Calculated properties

With WC, we obtain for InAu4As (space group F-43m) (remark: doubtful) an electronic density of states near the Fermi level (within about 0.2 eV) of 0.363 states/eV per atom.

With GGA-PBE, we obtain for a sheet of Zr2S2SeTe a ⟨dNN⟩ of 2.649 Å, a vertical height h between the lowest and highest atoms of 3.497 Å, an a of 3.684 Å, a b lattice parameter of 6.396 Å and an average of the 6 shortest interatomic distances from the Zr site of 2.712 Å.

With GGA-PBE, we obtain for In4Sb3Bi (space group P-4m2) a B0 of 35 GPa.

With DFT-LDA, we obtain for In4AlGaN3P3 (space group P3m1) a calculated Eg of 0.00 eV.

With GGA-PBEsol, we obtain for SnSi3C4 (space group P-43m) (-0.5% biaxial strain in the (111) plane) a reciprocal of the direction-averaged inverse hole effective mass of 0.592 m0, a strain energy of 0.944 meV/atom and a direction-averaged in-plane stress σip (positive for tension) of -2.536 GPa.

With GGA-PBE, we obtain for a 2D sheet of Ga2Te2S a ⟨dNN⟩ of 2.718 Å, a vertical height h between the lowest and highest atoms of 6.390 Å, an a of 3.813 Å and an average of the 6 shortest interatomic distances from the Ga site of 2.720 Å.

Calculations on ordered GeS0.5Se0.5 (space group Amm2) with r²SCAN+rVV10 yield a calculated Eg of 0.86 eV. Experiment gives GeS0.5Se0.5 (alloy, Pnma) a band gap of 1.28 eV (optical absorption).

Calculations on TaSi4C5 (space group Imm2) with GGA-PBE yield an electronic density of states near the Fermi level (within about 0.2 eV) of 0.182 states/eV per atom.

Calculations on ordered Sn0.25Si0.25Ge0.5 (space group P3m1) with MACE-MPA-0 (machine-learned potential) yield a cell volume per atom of 25.3 Å³ per atom.

With PBE0@PBE, we obtain for WMoO6 (space group Pm) (+3% biaxial strain in the (001) plane) a calculated minimum direct band gap of 5.032 eV.

With PET-OMat-S (machine-learned potential), we obtain for AlGaNP (space group Pm) an arithmetic mean of the Voigt and Reuss shear moduli of 56.56 GPa, a Young's modulus (Voigt–Reuss–Hill average) of 143.1 GPa, a VRH Poisson's ratio of 0.265, a Vickers hardness predicted by an empirical model of 8.541 GPa, a polycrystalline P-wave velocity of 6.874 km/s and a transverse wave speed cT in a polycrystalline solid of 3.885 km/s.

With PBE+D3(BJ), we obtain for Sb (space group Pm-3m) (started as R-3m) an a of 3.060 Å, a theoretical density of 7.054 g/cm³, a ⟨dNN⟩ of 3.060 Å and a shortest interatomic distance involving Sb of 3.060 Å. Measurements on it find a = 3.16 Å (diffraction). Measurements on Sb (trigonal, R-3m) find a density of 6.62 g/cm³ (293 K).

Calculations on MgAg2SiS4 (space group I-4) with SevenNet-0 (machine-learned potential) yield an arithmetic mean of the Voigt and Reuss shear moduli of 13.60 GPa, a Young's modulus (Voigt–Reuss–Hill average) of 37.47 GPa, an elastic stiffness constant C11 of 67.26 GPa, an elastic stiffness constant C12 of 46.34 GPa, an elastic stiffness constant C13 of 44.45 GPa and an elastic stiffness constant C33 of 58.41 GPa.

Calculations on ordered HfS1.75Te0.25 (space group R3m) with GGA-PBEsol yield a theoretical density of 6.419 g/cm³, a ⟨dNN⟩ of 2.554 Å, an a of 7.365 Å, a c-axis lattice parameter of 17.61 Å and an average of the 6 shortest interatomic distances from the Hf site of 2.571 Å.

With r²SCAN, we obtain for Na6SbAsO8 (space group P23) a reciprocal of the direction-averaged inverse hole effective mass of 4.147 m0.

With GGA-PBE, we obtain for CoMnNbSc (space group P4mm) (remark: doubtful) an electronic density of states near the Fermi level (within about 0.2 eV) of 0.436 states/eV per atom.

Calculations on Co2Ti2O7 (space group Fdd2) with PBE+U yield a net magnetic moment μ of 0.00 μB/atom.

Calculations on Ti2AlCuO6 (space group R3) with r²SCAN (remark: doubtful) yield an electron effective mass m* of 3.20 m0.

Calculations on In2Ga3As5 (space group C2) (-3.6% uniaxial strain along [100], other dimensions held) with PBE+D3 yield a strain energy of 10.67 meV/atom and a tension-positive uniaxial stress of -3.932 GPa.

With GGA-PBE, we obtain for chalcopyrite ZnGeAs2 (-3% uniaxial strain along [001]) a cell volume per atom of 23.3 Å³ per atom. In the lab, unstrained ZnGeAs2 (I-42d) shows a volume of 22.40 Å³/atom (diffraction).

With PET-OMAD-S (machine-learned potential), we obtain for HfV2Si3 (space group Cmmm) an arithmetic mean of the Voigt and Reuss shear moduli of 53.45 GPa, a Young's modulus (Voigt–Reuss–Hill average) of 143.4 GPa, a VRH Poisson's ratio of 0.342, a polycrystalline P-wave velocity of 5.578 km/s, a transverse wave speed cT in a polycrystalline solid of 2.736 km/s and a Debye characteristic temperature from elastic data of 378.4 K.

With MACE-MPA-0 (machine-learned potential), we obtain for Rb4CoAuC4 (space group P-3m1) a cell volume per atom of 26.1 Å³ per atom.

With r²SCAN, we obtain for Cd4Cu4AsP3 (space group P-43m) a heat of formation of 0.04 eV per atom.

Calculations on TaAu3S2Te2 (space group Cmm2) (-2.4% biaxial strain in the (010) plane, other dimensions held) with HSE06@PBE yield a calculated minimum direct band gap of 1.867 eV.